Simulation summary

[rev-vdW-DF2] IrPS3Se [C2/m, No. 12], 2D sheet, 1-layer slab: EA = 4.33 eV
[MS1] lanthanum fluorosulfide [P-6m2, No. 187], Cl substitutional on F, on 1 of 18 sublattice sites: calculated maximum gap around the Fermi energy = 2.075 eV, calculated highest occupied to lowest unoccupied eigenvalue gap = 2.075 eV; vs measured: undoped LaSF (P4/nmm): band gap = 2.8 eV (optical absorption edge)
[LDA] MoSn4S10 [C2/m, No. 12], 2D sheet, 2 layers thick: density of states within about 0.2 eV of the Fermi energy = 0.339 states/eV per atom, spin polarization around the Fermi energy = 19.49 %, largest atomic spin magnetic moment = 0.678 μB
[HSE06] Cu2Cr3TaS8 [R-3m] (remark: not the ground state): density of states within about 0.4 eV of the Fermi energy = 0.020 states/eV per atom, largest atomic spin magnetic moment = 2.964 μB